Task: estimate the HSE06 fit to orders, Monte Carlo result for Ni3Cr4NbO12 (No. 1) (transition: Curie).
Answer: Curie temperature T_C from exchange parameters fitted to HSE06 energies of magnetic configurations 136 K

Q: What does HSE06 fit to orders, Monte Carlo give for Co2FeSbO6 (R3) (transition: Curie)?
A: The Curie temperature T_C from exchange parameters fitted to HSE06 energies of magnetic configurations is 171 K.

Task: estimate the HSE06 fit to orders, Monte Carlo result for FeVO3 (R-3) (transition: Curie).
Answer: Curie temperature T_C from exchange parameters fitted to HSE06 energies of magnetic configurations 484 K
As measured, FeVO3 (phase not stated) has a Curie temperature of 445 K (approximate; small spontaneous net moment vanishes, vibrating coil magnetometer).

Task: estimate the HSE06 fit to orders, Monte Carlo result for VOF (vanadium(III) oxyfluoride) (No. 92).
Answer: Curie temperature T_C from exchange parameters fitted to HSE06 energies of magnetic configurations 93 K

Q: What does HSE06 fit to orders, Monte Carlo give for Cu3ZnFe8O16 (P1) (transition: Curie)?
A: The Curie temperature T_C from exchange parameters fitted to HSE06 energies of magnetic configurations is 555 K.

Q: What does HSE06 fit to orders, Monte Carlo give for Ni2CrOsO6 (No. 148) (transition: Curie)?
A: The Curie temperature T_C from exchange parameters fitted to HSE06 energies of magnetic configurations is 321 K.

Q: What does HSE06 fit to orders, Monte Carlo give for Cd3InCr8AsSe3S12 (Pm) (transition: Curie)?
A: The Curie temperature T_C from exchange parameters fitted to HSE06 energies of magnetic configurations is 135 K.

Task: estimate the HSE06 fit to orders, Monte Carlo result for CrSBr (chromium thiobromide) (No. 59) (transition: Curie).
Answer: Curie temperature T_C from exchange parameters fitted to HSE06 energies of magnetic configurations 141 K
Measurements on CrSBr (Pmmn) find a Curie temperature of 145.8 K (exfoliated monolayer, second harmonic generation).

Q: What does HSE06 fit to orders, Monte Carlo give for Fe3MoO6 (No. 148) (transition: Curie)?
A: The Curie temperature T_C from exchange parameters fitted to HSE06 energies of magnetic configurations is 680 K.

Q: What does HSE06 fit to orders, Monte Carlo give for LiFe5O8 (P4332) (transition: Curie)?
A: The Curie temperature T_C from exchange parameters fitted to HSE06 energies of magnetic configurations is 716 K.
In experiments on it, the Curie temperature is 943 K (ordered structure).

Q: What does HSE06 fit to orders, Monte Carlo give for monoclinic perovskite bismuth manganese trioxide (No. 15) (transition: Curie)?
A: The Curie temperature T_C from exchange parameters fitted to HSE06 energies of magnetic configurations is 203 K.
Experimentally, it has a Curie temperature of 100 K (roughly, by magnetometry, on a single crystal).